Computed values

Within HSEsol, KAcSiS4 (Ama2, No. 40) is found to have a volume per atom of 25.4 Å³/atom.
TiFePt2 (P4/mmm, No. 123) (kelvin: 600) was studied in PBEsol+DMFT at 600 K, paramagnetic, where its Eg (DMFT, paramagnetic) equals 0.0 eV.
Experiment gives K4Au7Ge2 (R-3m) a volume of 25.47 Å³/atom (diffraction). K4Au7Ge2 (R-3m, No. 166) was studied in DFT-PBE, where its volume per atom equals 27.5 Å³/atom.
Within DFT-r2SCAN, LaCuPb (P63mc, No. 186) is found to have a volume per atom of 25.4 Å³/atom.
V2MnFe (Fm-3m, No. 225) was studied in DFT-r2SCAN, where its volume per atom equals 13.2 Å³/atom.
Within optB86b-vdW, LuOCl (R-3m, No. 166) is found to have a volumetric mass density of 6.85 g/cm^3.
Within DFT-r2SCAN, Y3FeNi2Al3 (P-62m, No. 189) is found to have a calculated VBM–CBM gap of 0.00 eV.
Within DFT-PBE, Zn2(NH3)H(BH4)2(NH2) (P1, No. 1) is found to have a formation energy per atom of -0.17 eV per atom.
Within DFT-r2SCAN, Rb3SbBrCl5 (P1, No. 1) is found to have an ε_elec from r2SCAN of 2.88.
LiScZr2O6 (Pmn21, No. 31) was studied in the RPA on formation and cohesion (on PBEsol's orbitals) (remark: from hcp Zr), where its ΔEf^RPA equals -3.44 eV per atom.
Within DFT-r2SCAN, LiTi3O2N2 (C2/m) is found to have a shear elastic modulus of 159 GPa and a tensile modulus of 387 GPa.
β-PtO2 (Pnnm) was studied in HSE06+D3, where its magnetization M equals 0.00 μB per atom.
When NaH (Fm-3m) is measured, the volume is 14.53 Å³/atom (diffraction). Within DFT-r2SCAN, rock-salt NaH is found to have a volume per atom of 13.8 Å³/atom.
ScMgSi (P4/nmm, No. 129) was studied in DFT-r2SCAN, where its volumetric mass density equals 2.81 g/cm^3, its formation energy ΔEcp relative to the most competing phases equals 141 meV/atom, its atomization energy per atom equals 3.92 eV per atom and its density of states at the Fermi level equals 0.65 per eV per atom.
LiPdPtAs (P4/nmm, No. 129) was studied in DFT-r2SCAN, where its magnetization M equals 0.00 μB per atom.
Within DFT-r2SCAN, NaAgH2 (C2/c) is found to have a magnetization M of 0.00 μB per atom.